DFT results

DFT (PBE) run on monoclinic Zn4CdSnO6 (space group Cm) finished: density = 5.841 g/cc, mean nearest-neighbour distance = 2.030 angstrom, lattice parameter a = 12.74 angstrom, cell parameter along the b axis = 3.351 angstrom, lattice constant c = 8.262 angstrom, β (conventional cell) = 108.4 deg
DFT (r2SCAN) run on RbVF5 (space group Pmc21) finished: largest on-site spin moment = 0.960 μ_B
DFT (PBEsol) run on orthorhombic FeBaSTe (space group Pmm2) finished: ΔE_f = -0.89 eV atom⁻¹
SevenNet-0 (machine-learned potential) run on tetragonal Al2TiCo2Ni (space group P-4m2) finished: C44 = 77.45 GPa
DFT (r2SCAN) run on γ-CuBr (space group F-43m), initially cubic ZB finished: calculated lowest direct bandgap = 1.003 eV; vs observed: band gap 2.94 eV (cubic, 293 K)
rev-vdW-DF2 run on tetragonal PbCuO2 (space group P4mm) finished: mean Fermi velocity ⟨v_F⟩ = 4.690 10⁵ m/s
DFT (PBEsol) run on ZrGeO4 (space group P-421m) (remark: doubtful: it includes the strain energy of another functional's geometry) finished: ΔE_f = -2.53 eV atom⁻¹
DFT (PBEsol) run on SnGe2SiO8 (space group P3), at 15 GPa finished: cell volume per atom = 14.8 Å³/atom
MACE-MPA-0 (machine-learned potential) run on SrEuRu4Al6 (space group P6/mmm) finished: cell volume per atom = 18.2 Å³/atom
HSE06@PBE run on CdZnTe2 (space group P63mc) finished: calculated lowest direct bandgap = 1.388 eV
r²SCAN+D3(BJ) run on orthorhombic InB7P8 (space group Pmm2) finished: DOS near E_F (about ±0.4 eV) = 0.084 states/eV per atom
DFT (PBE) run on Cu2FeH6 (space group Fm-3m) finished: cell volume per atom = 6.4 Å³/atom
DFT-LDA run on gamma-CuTi-type AgTi, -1.5% axial strain in the [100] direction finished: DOS near E_F (about ±0.2 eV) = 0.502 states/eV per atom, mean Fermi velocity ⟨v_F⟩ = 3.612 10⁵ m/s, elastic strain energy = 2.265 meV/atom, longitudinal stress in uniaxial tension (+) or compression (−) = -2.040 GPa
DFT (PBE) run on RbH (space group Fm-3m), on the lattice of KH finished: reciprocal of the direction-averaged inverse hole effective mass = 0.753 mₑ
PET-OMat-S (machine-learned potential) run on tetragonal AlSnAsSe (space group P4/mmm) finished: ΔE_f = -0.21 eV atom⁻¹
DFT (r2SCAN) run on orthorhombic Ti2La2O7 (space group Cmc21), +3.6% shear deformation between [010] and [100] (remark: doubtful) finished: reciprocal of the direction-averaged inverse hole effective mass = 4.146 mₑ
DFT (PBEsol) run on In3GaBi4 (space group Pmm2), -2.4% biaxial strain in the (100) plane finished: cell volume per atom = 27.8 Å³/atom
revPBE+D3(BJ) run on AgP2BiSe6, two-dimensional (2D) nanosheet, biaxially strained in plane by +3% finished: m_e* = 0.24 mₑ
SCAN run on orthorhombic ordered In0.8Ga0.2P0.8As0.2 (space group Imm2) finished: cell volume per atom = 24.9 Å³/atom
HSE06@PBE run on BiSbSe3, two-dimensional (2D) nanosheet (remark: doubtful) finished: electron affinity = 4.72 eV
RPBE run on trigonal SiC (space group P3m1), at 3 gigapascals finished: m_e* = 0.35 mₑ; vs observed: SiC (α, wurtzite, P63mc) at ambient pressure: electron mass 0.6 m_e
HSE06@PBE run on trigonal ordered In0.5Ga0.25Al0.25P (space group P3m1) finished: calculated lowest direct bandgap = 1.393 eV
DFT (PBE) run on diamond-cubic Ge (space group Fd-3m) finished: Voigt–Reuss–Hill shear modulus = 43.82 GPa, E_VRH = 105.9 GPa, energy with respect to the hexagonal diamond structure = -16.42 meV/atom, Hill-averaged Poisson ratio = 0.209, hardness (Vickers, empirical estimate) = 6.616 GPa, longitudinal sound velocity v_l (polycrystalline) = 4.866 km/s; vs observed: shear modulus 54.5 GPa (isotropic aggregate from single-crystal elastic data), Young's modulus 141 GPa (orientation average), Poisson's ratio 0.278 (cubic), microindentation hardness 7.8 GPa, longitudinal speed of sound 5.41 km/s
DFT (PBE) run on tetragonal Cu2HgAgLa4Sb8 (space group I-42m), -1% axial strain in the [001] direction finished: lattice parameter a = 6.309 angstrom, lattice constant c = 21.11 angstrom, density = 7.766 g/cc, mean nearest-neighbour distance = 3.027 angstrom, smallest first-neighbour distance of copper = 2.846 angstrom, maximum first-shell Cu–neighbour separation r_max = 3.528 angstrom
DFT (PBEsol) run on trigonal ordered Si2.5Ge0.5C2 (space group P3m1), at 4 gigapascals finished: DOS near E_F (about ±0.2 eV) = 0.196 states/eV per atom
DFT (PBE) run on trigonal AlGa2P2Sb (space group P3m1), lattice parameters set to Ga2AlAs2Sb values finished: mean nearest-neighbour distance = 2.488 angstrom, average nearest-neighbor distance at the 4-coordinate P site = 2.504 angstrom
DFT (PBEsol) run on rhombohedral ordered Si0.5Ge0.5 (space group R-3m), +1% axial strain in the [11-20] direction (remark: without LO-TO splitting) finished: highest optical phonon frequency at Γ = 478 1/cm; vs observed: Si0.5Ge0.5 (diamond-type random alloy, Fd-3m): highest zone-centre phonon 490 cm⁻¹ (film, 300 K, Raman scattering)
DFT (PBE) run on monoclinic Sc2S3 (space group C2/m) finished: lattice parameter a = 6.409 angstrom, cell parameter along the b axis = 11.09 angstrom, lattice constant c = 6.387 angstrom, density = 2.890 g/cc, mean nearest-neighbour distance = 2.561 angstrom, β (conventional cell) = 109.5 deg; vs observed: Sc2S3 (Fddd): density 2.917 g/cm³ (x-ray)
DFT (PBEsol) run on W2HfSnTe8 (space group C2/m) finished: density = 8.149 g/cc, mean nearest-neighbour distance = 2.756 angstrom, lattice parameter a = 12.93 angstrom, cell parameter along the b axis = 7.293 angstrom, lattice constant c = 8.532 angstrom, β (conventional cell) = 121.4 deg
DFT (r2SCAN) run on Y3Sc2AlN6 (space group Cm) finished: m_e* = 0.25 mₑ
hybrid DFT (HSE06) run on tetragonal HgMnBa2S4 (space group P4/mmm), +1.5% shear deformation between [100] and [001] finished: net spin moment = 0.61 μ_B/atom
PET-MAD-S 1.6 (machine-learned potential) run on Sn2W2MoS10, sheet finished: ΔE_f = -0.52 eV atom⁻¹